First-principles data

Cl6 Fe1 Sc1, 2D sheet, -1% biaxial strain in its plane
functional: MACE-MPA-0 (machine-learned potential)
ΔE vs. the undeformed cell: 0.735 meV atom⁻¹
average in-plane stress (tensile positive): -0.264 N/m

As1 Cd2 Cl1 (P3m1), at 1.5 GPa
functional: PET-OMat-S (machine-learned potential)
volume: 29.4 A^3/atom

I1 Mg1 P1 Zn1 (P3m1), -0.8% biaxial strain in the (0001) plane
functional: AM05
ΔE vs. the undeformed cell: 1.093 meV atom⁻¹
direction-averaged in-plane stress σip (positive for tension): -0.797 GPa

As3 C1 Hf1 Ti3 (R3m)
functional: GGA-PBE
volume: 16.1 A^3/atom

C1 N2 Nb2 Ti1 (I4mm)
functional: GGA-PBE
DOS within ~0.2 eV of EF: 0.413 states/eV per atom
ħω_p (directional average): 7.026 eV
free-carrier plasma energy in the ab plane: 8.274 eV
c-axis Drude plasma frequency: 3.341 eV
product of resistivity and electron mean free path, averaged over directions: 7.345 10⁻¹⁶ Ω m²
ρ0λ within the basal plane: 5.461 10⁻¹⁶ Ω m²

trigonal Te (P3121)
functional: GGA-PBE
volume: 34.7 A^3/atom
observed: volume = 33.77 Å³/atom (diffraction)

GaInSb2 (P3m1), +1% biaxial strain in the (0001) plane
functional: PET-OMat-S (machine-learned potential)
volume: 33.9 A^3/atom

WPtSe4 (P3m1), on the lattice of WSnSe4
functional: rVV10
DOS within ~0.2 eV of EF: 0.235 states/eV per atom

Ag1 Br4 Cu3 (P-43m), +2% biaxial strain in the (001) plane
functional: GGA-PBEsol
calculated min. direct gap: 0.237 eV

Hf2NbCN2 (I4mm)
functional: LDA
DOS within ~0.2 eV of EF: 0.290 states/eV per atom

HgSnSe2 (R-3m)
functional: r2SCAN+rVV10
DOS within ~0.2 eV of EF: 0.381 states/eV per atom
Fermi velocity averaged over the Fermi surface: 6.261 10⁵ m/s

CsH2PO4 (P21)
functional: GGA-PBE
volume: 15.5 A^3/atom
observed: volume = 14.64 Å³/atom (diffraction)